Simulation summary

SevenNet-0 (machine-learned potential) run on HfTiTaNbB8 [Pmmm] finished: V/N = 9.2 Å3/atom
AM05 run on monoclinic NaOH [P21/m] (remark: doubtful) finished: V/N = 10.8 Å3/atom [measured: volume 10.98 Å³/atom (diffraction)]
PBE+D3(BJ) run on AlCl3 [C2/m] finished: V/N = 22.5 Å3/atom [measured: volume 22.09 Å³/atom (diffraction)]
PET-MAD-S 1.6 (machine-learned potential) run on Y3AlN4 [P-43m] finished: V/N = 16.0 Å3/atom
PET-OMat-S (machine-learned potential) run on Al2In2P2AsSb [Pmm2] finished: V/N = 26.3 Å3/atom
r2SCAN run on In5P2AsSb2 [R3m] finished: V/N = 30.0 Å3/atom
PET-MAD-S 1.6 (machine-learned potential) run on NaAsF6 [Fm-3m] finished: V/N = 15.9 Å3/atom
PBE run on Si2GeSn [P3m1] finished: V/N = 24.9 Å3/atom
r2SCAN+D3(BJ) run on orthorhombic Bi2Se3 finished: V/N = 28.4 Å3/atom [measured: volume 28.11 Å³/atom (diffraction)]
MACE-MPA-0 (machine-learned potential) run on MoNi3 [Pmmn] finished: V/N = 12.0 Å3/atom [measured: volume 11.90 Å³/atom (diffraction)]
PET-OMat-S (machine-learned potential) run on Ti3Pt3GeSi2 [P-62m] finished: V/N = 15.4 Å3/atom
LDA run on In3Ga3Sb5As [Cm] finished: V/N = 29.7 Å3/atom
PBEsol run on Sc2AlInN4 [Pmm2] finished: V/N = 10.9 Å3/atom
PET-OMat-S (machine-learned potential) run on rock salt CaTe finished: V/N = 32.8 Å3/atom [measured: volume 31.93 Å³/atom (diffraction)]
AM05 run on Y2AlSnSi2 [P-1] finished: V/N = 20.5 Å3/atom
r2SCAN run on rock salt ZnSe finished: V/N = 18.8 Å3/atom [measured: ZnSe (F-43m): volume 22.55 Å³/atom (diffraction)]